Crystal; Symmetry; Method; Result; measured
infinite-layer LaNiO2; -; r2SCAN+U; largest spin magnetic moment in an atom-centered sphere 1.07 μ_B; -
CaFeIrC2; Cm; DFT-r2SCAN; largest spin magnetic moment in an atom-centered sphere 1.09 μ_B; -
Ta3Te2Se4; P3m1; r2SCAN+rVV10; largest spin magnetic moment in an atom-centered sphere 0.43 μ_B; -
CuFeAu2O6; C2/c; r2SCAN+U; largest spin magnetic moment in an atom-centered sphere 3.85 μ_B; -
Gd6RuCl10; P-1; r2SCAN+rVV10; largest spin magnetic moment in an atom-centered sphere 7.06 μ_B; -
LaNi5H7; P63mc; DFT-r2SCAN; "largest spin magnetic moment in an atom-centered sphere 0.36 μ_B; avg. spin splitting (VBM − 1 eV to VBM) 0.007 eV; avg. spin splitting (CBM to CBM + 1 eV) 0.007 eV; max. current spin polarization P_max 0.0 %; energy of the lowest competing magnetic order relative to the lowest altermagnetic order 0.8 meV per magnetic atom"; -
Ag2CoPdF6; P-1; r2SCAN+U; largest spin magnetic moment in an atom-centered sphere 2.61 μ_B; -
LiBa2Fe2N3; C2/c; DFT-r2SCAN; "largest spin magnetic moment in an atom-centered sphere 2.48 μ_B; energy of the lowest competing magnetic order relative to the lowest altermagnetic order -333 meV per magnetic atom"; -
YUSi2O8; I-4m2; r2SCAN+U; largest spin magnetic moment in an atom-centered sphere 0.90 μ_B; -
In2Cr3F8; P-1; r2SCAN+U+rVV10; largest spin magnetic moment in an atom-centered sphere 3.13 μ_B; -
Y4ZrCo5; P4/mmm; DFT-r2SCAN; largest spin magnetic moment in an atom-centered sphere 1.47 μ_B; -
ThCr2Si2-type RbCo2Se2; I4/mmm; DFT-r2SCAN; largest spin magnetic moment in an atom-centered sphere 2.08 μ_B; ordered moment 0.59 μB (single crystal, for Co, SQUID-VSM magnetisation)